At the PBEsol+U level, a (11-20) thin film of NaCrSe2 (ca. 8 Å thick, in the ordered crystal's own setting, outermost Na sites occupied by Ag) shows a maximum atom-resolved spin moment of 3.601 Bohr magnetons.
At the PBEsol level, CCTO (CaCu3Ti4O12) [Im-3] (remark: doubtful) shows a maximum atom-resolved spin moment of 0.001 Bohr magnetons. Measurements on CaCu3Ti4O12 (Im-3) find an ordered moment of 0.796 μB (for Cu, at 2 K, by neutron diffraction, on a single crystal).
At the PBE level, bixbyite gadolinia shows a maximum atom-resolved spin moment of 6.802 Bohr magnetons.
According to PBE, a neutral zirconium self-interstitial in zirconium dioxide (ZrO2) [Pbcn] (supercell of 24 atoms) (remark: doubtful) has a maximum atom-resolved spin moment of 0.343 Bohr magnetons.
According to r2SCAN, MnCoF4 [Cmmm] (remark: not the ground state) has a maximum atom-resolved spin moment of 4.241 Bohr magnetons.
At the rev-vdW-DF2 level, a sheet of FeCoP2S6 [C2] (2 layers) shows a maximum atom-resolved spin moment of 3.044 Bohr magnetons.
According to PBE, PbFe2ZrO6 [R3] (remark: not the ground state) has a maximum atom-resolved spin moment of 3.679 Bohr magnetons.
At the PBEsol level, Ti3VO8 [C2/m] shows a maximum atom-resolved spin moment of 0.663 Bohr magnetons.
At the WC level, Cd2Mn3Te5 [Cm] (remark: not the ground state) shows a maximum atom-resolved spin moment of 4.737 Bohr magnetons.
At the HSE06 level, NiAs-type chromium monotelluride [P63/mmc] shows a maximum atom-resolved spin moment of 3.862 Bohr magnetons. In the lab, it shows an ordered moment of 2.45 μB (NiAs type, for Cr).
At the revTPSS level, MnBi2Te4 [R-3m] shows a maximum atom-resolved spin moment of 4.193 Bohr magnetons. As measured, MnBi2Te4 (R-3m) has an ordered moment of 4.04 μB (for Mn, 10 K, neutron powder diffraction).
According to PBE, the (001) facet of Li2CrO3 [C2/c] (4.7 Å slab) has a maximum atom-resolved spin moment of 1.847 Bohr magnetons.
At the HSEsol level, copper iron tin sulfide (Cu2FeSnS4) [Fmm2] shows a maximum atom-resolved spin moment of 3.270 Bohr magnetons.
According to PBEsol, the (11-20) facet of 2H-barium manganite [P63/mmc] (11.5 Å slab) (remark: not the ground state) has a maximum atom-resolved spin moment of 2.621 Bohr magnetons.
At the LDA level, a neutral antimony-on-aluminum antisite defect (next to 2 P and 2 Sb) in Al4P3Sb [Amm2] (supercell of 32 atoms) shows a maximum atom-resolved spin moment of 0.000 Bohr magnetons.
At the PBEsol level, a neutral gallium-on-arsenic antisite defect (site 3 of 3) in Ga2Al2PAs3 [P1] (supercell of 32 atoms) shows a maximum atom-resolved spin moment of 0.009 Bohr magnetons.
At the HSE06 level, a neutral silicon-on-ruthenium antisite defect in B20 ruthenium monosilicide (supercell of 32 atoms) shows a maximum atom-resolved spin moment of 0.308 Bohr magnetons.
At the HSE06 level, Li4CuFeCl8 [C2/m] shows a maximum atom-resolved spin moment of 3.727 Bohr magnetons.
At the vdW-DF-cx level, the (100) facet of monoclinic sodium nickelate (5.0 Å slab) shows a maximum atom-resolved spin moment of 0.623 Bohr magnetons.
At the PBE level, the (111) facet of L12 Pd3Fe (6.6 Å slab) shows a maximum atom-resolved spin moment of 3.403 Bohr magnetons.
According to PBEsol, a fluorine-on-oxygen substitution (site 1 of 2) in HfThSi2O8 [I-4m2] (substituted fraction x = 1/24) (remark: doubtful) has a maximum atom-resolved spin moment of 0.208 Bohr magnetons.
At the PBEsol level, TaNbCo4 [F-43m] (remark: doubtful) shows a maximum atom-resolved spin moment of 0.191 Bohr magnetons.
According to r2SCAN, InSi26C27 [F-43m] has a maximum atom-resolved spin moment of 0.088 Bohr magnetons.
At the LDA level, an aluminum-on-iridium substitution in α-sodium iridate (dopant: Al, 16.7%) shows a maximum atom-resolved spin moment of 0.367 Bohr magnetons.